Simulation summary

wurtzite AlSb (space group P63mc) (+1.5% shear strain between [1-100] and [0001]) was studied in GGA-PBEsol (remark: without LO-TO splitting), where its highest phonon wavenumber at q = 0 (without LO–TO splitting) equals 319 cm^-1. As measured, unstrained AlSb (F-43m) has a highest zone-centre phonon of 319 cm⁻¹ (infrared reststrahlen reflectivity).
Within CHGNet 0.3.0 (machine-learned potential), ordered Ge0.125Si0.875 (space group Amm2) (ε = +1% along [001], all other strain components zero) (remark: without LO-TO splitting) is found to have a highest phonon wavenumber at q = 0 (without LO–TO splitting) of 378 cm^-1.
Within GGA-PBE, a sheet of indium(II) telluride (remark: without LO-TO splitting) is found to have a highest phonon wavenumber at q = 0 (without LO–TO splitting) of 190 cm^-1.
Within r2SCAN+D4, Mg2ZnO3 (space group P-3m1) (+0.8% uniaxial strain along [0001]) (remark: without LO-TO splitting) is found to have a highest phonon wavenumber at q = 0 (without LO–TO splitting) of 637 cm^-1.